Calculated properties

With HSE06, we obtain for SnO2 (Fd-3m) a calculated VBM–CBM gap of 3.68 eV. Experimentally, SnO2 (rutile, P42/mnm) has a band gap of 3.8 eV (powder, UV-vis-NIR diffuse reflectance).
With PBEsol, we obtain for MnCo3 (No. 187) (remark: doubtful) a calculated VBM–CBM gap of 0.00 eV.
With HSE06, we obtain for the (100) face of Fe4Co3 (No. 139) (d_slab = 5.6 Å) a calculated VBM–CBM gap of 0.00 eV.
Calculations on the (100) face of Ca2CrN3 (No. 2) (d_slab = 14.1 Å) with HISS yield a calculated VBM–CBM gap of 2.33 eV.
With TPSS, we obtain for Nb2TiGe2 (P4/mbm) a calculated VBM–CBM gap of 0.00 eV.
Calculations on the (10-10) surface of YPd2Si (P63/mmc) (14.7 Å film) with r2SCAN yield a calculated VBM–CBM gap of 0.00 eV.
With r2SCAN+SOC, we obtain for the (11-20) surface of MgHf2C (R-3m) (4.9 Å film) a calculated VBM–CBM gap of 0.00 eV.
Calculations on an ultrathin sheet of PbSnSe2 (No. 160) (thickness of 4 layers) with HISS yield a calculated VBM–CBM gap of 0.00 eV.
Calculations on barium zinc oxysulfide (BaZnOS) (No. 29) with r2SCAN yield a calculated VBM–CBM gap of 2.30 eV. In the lab, BaZnOS (Cmcm) shows an optical gap of 3.9 eV (give or take 0.3, at an unstated temperature, by diffuse-reflectance spectroscopy).
With LDA, we obtain for CaMgIn (No. 62) a calculated VBM–CBM gap of 0.00 eV.
Calculations on the (010) surface of SrAgAl2Si (Imm2) (8.8 Å film) with r2SCAN yield a calculated VBM–CBM gap of 0.00 eV.
Calculations on the (110) face of MgHfCuZn (No. 216) (d_slab = 6.7 Å) with HISS yield a calculated VBM–CBM gap of 0.00 eV.
Calculations on a (101)-oriented slab of cadmium monoxide (CdO) (approximately 10 Å thick, with Hg on the outermost Cd sites) with HISS yield a calculated VBM–CBM gap of 2.89 eV.
With LDA, we obtain for the (10-10) surface of Sc3NiAl5 (P-62m) (17.3 Å film) a calculated VBM–CBM gap of 0.00 eV.
Calculations on YbGa2Al2 (No. 139) with HSE06 yield a calculated VBM–CBM gap of 0.00 eV.
Calculations on K2PtTeSe (No. 12) with PBE0 yield a calculated VBM–CBM gap of 2.39 eV.